With PBEsol+DMFT, we obtain for Fe3 Si2 W1 (space group P4/mmm) (at 12 GPa) a highest long-lived on-site d-electron moment in the paramagnetic (PM) phase of 0.127 μ_B, a largest instantaneous d-shell magnetic moment of 1.622 μ_B and a quasiparticle mass enhancement factor m*/m_b of 1.234.
Calculations on I3 N3 U2 (space group Pm) with r²SCAN+rVV10 yield a magnetic moment of 0.03 μ_B/atom.
Calculations on Mn2Fe5Pt (space group P4mm) with GGA-PBEsol yield a cell volume per atom of 11.7 Å³/atom.
With TPSSh, we obtain for O2 Si1 (space group P212121) a calculated E_g^dir of 7.084 eV. As measured, O2 Si1 (P42/mnm) has an optical gap of 8.75 eV (single crystal, 290 K, optical absorption threshold).
With GGA-PBEsol, we obtain for ZrRuCo4 (space group F-43m) (-2% biaxial strain in the (001) plane) (remark: doubtful) an E(ε) − E(0) of 10.86 meV atom⁻¹.
With DFT-LDA, we obtain for Rh1 Sn1 (space group P213) a density of states within about 0.2 eV of the Fermi energy of 0.296 states/eV per atom.
Calculations on Bi1 Fe2 Na1 O6 (space group R3) (no spin) with HLE17 yield a density of states within about 0.2 eV of the Fermi energy of 1.427 states/eV per atom.
With HSE, we obtain for YFeO3 (space group Imma) a magnetic moment of 1.00 μ_B/atom.
Calculations on Al1 O3 Ti1 (space group Pnma) with GGA-PBEsol yield a magnetic moment of 0.20 μ_B/atom.
Calculations on ScPt5As (space group P4/mmm) with HSE yield a cell volume per atom of 16.1 Å³/atom.
Calculations on Ge2 V1 (space group I4/mmm) with SCAN+rVV10 yield a cell volume per atom of 14.2 Å³/atom.
With r²SCAN, we obtain for Ba3FeSn2O9 (space group P-3m1) (-0.8% uniaxial strain along [11-20]) a mean transverse normal strain of 0.244 %.
With AM05, we obtain for Au1 Fe1 Pd2 (space group P4/mmm) (spins 120° spiral) a density of states within about 0.4 eV of the Fermi energy of 0.818 states/eV per atom, a maximum site-projected spin moment of 3.079 μ_B and a total energy with respect to the ferromagnetically initialised state of 86.45 meV per Fe atom.
Calculations on Ga1 Mg1 Pd1 (space group P21/c) with GGA-PBEsol yield a cell volume per atom of 17.0 Å³/atom.
With vdW-DF3-opt2, we obtain for Ge1 P1 Pd5 (space group P4/mmm) (on the lattice of Pd5SnP) a calculated E_g of 0.00 eV.
Calculations on Ru3Co3Ni (space group I4mm) with GGA-PBEsol yield a magnetic moment of 0.52 μ_B/atom.